Simulation summary

DFT (PBE) predicts that B2 MnPd (space group Pm-3m) (remark: not the ground state) has a magnetic moment of 2.20 μB/atom.
DFT-LDA predicts that Mn2CoNiP2 (space group Pmn2_1, no. 31) has a magnetic moment of 0.80 μB/atom.
WC predicts that RuCo (space group P3m1, no. 156) has a magnetic moment of 0.59 μB/atom.
hybrid DFT (HSE06) predicts that a sheet of ZrVSe2Te2 has a magnetic moment of 0.27 μB/atom.
DFT (PBEsol) predicts that B20-type MnGe (-0.75% biaxial strain in the (001) plane) has a magnetic moment of 0.91 μB/atom. In experiments on unstrained MnGe (B20, P213), the saturation moment per atom is 0.95 μB (in a saturating field, 5 K, approximate; field-induced technical saturation above about 13 T, helimagnet, magnetization curves).
DFT (PBE) predicts that TiTa8AlC6 (space group P-6m2, no. 187) (-3% uniaxial strain along [11-20]) (remark: doubtful: the cells may differ in a second way, such as a distortion that only some of them made, so their differences needn't come from the stated change) has a magnetic moment of 0.04 μB/atom.
AM05 gives Cu5Co3 (space group P-6m2, no. 187) (at 12 GPa) a magnetic moment of 0.58 μB/atom.
DFT (PBE) predicts that Ca2FeTaO6 (space group P4/mmm) has a magnetic moment of 0.35 μB/atom.
PBE+U gives GdY2MoB7 (space group Cmcm, no. 63) a magnetic moment of 0.66 μB/atom.
DFT (PBE) gives Cs2MnS2 (space group Ibam, no. 72) (+1.5% uniaxial strain along [001]) a magnetic moment of 1.00 μB/atom.
DFT (r2SCAN) predicts that CaTlVO4 (space group P2_12_12_1, no. 19) has a magnetic moment of 0.00 μB/atom.
DFT (PBE) gives VWO5 (space group Pmn21) a magnetic moment of 0.13 μB/atom.
DFT (PBEsol) gives CoCu (space group P-6m2, no. 187) (+1.6% uniaxial strain along [11-20], other dimensions held) a magnetic moment of 0.84 μB/atom.
hybrid DFT (HSE06) gives TiCu3O4 (space group P2/m, no. 10) (at 1.5 GPa) a magnetic moment of 0.12 μB/atom.
DFT-LDA gives Zr2VRu3Si3 (space group Amm2, no. 38) (-4.5% uniaxial strain along [100]) (remark: doubtful) a magnetic moment of 0.02 μB/atom.
LAK gives ordered CsFeCl1.5I1.5 (space group Cm, no. 8) a magnetic moment of 0.80 μB/atom.
WC gives Heusler VMn2Al (remark: doubtful) a magnetic moment of 0.49 μB/atom. Experimentally, it has a saturation moment per atom of 0.475 μB (4.2 K, magnetisation).
DFT-LDA predicts that MoCo2 (space group Fd-3m, no. 227) has a magnetic moment of 0.00 μB/atom.
DFT-LDA predicts that BaMn2Sb2 (space group I4/mmm, no. 139) (remark: not the ground state) has a magnetic moment of 1.35 μB/atom.
PBE+U gives Cs3K3FeO4 (space group P63mc) a magnetic moment of 0.00 μB/atom.
revPBE predicts that Cu2Co3Pt (space group Cmmm, no. 65) has a magnetic moment of 0.86 μB/atom.
WC predicts that MnVAsP (space group P3m1) (at 6 GPa) has a magnetic moment of 0.35 μB/atom.
DFT (PBEsol) gives TiCr4C5 (space group R-3m) a magnetic moment of 0.43 μB/atom.
HSE03 predicts that LaLuFe2O6 (space group R32) has a magnetic moment of 1.00 μB/atom.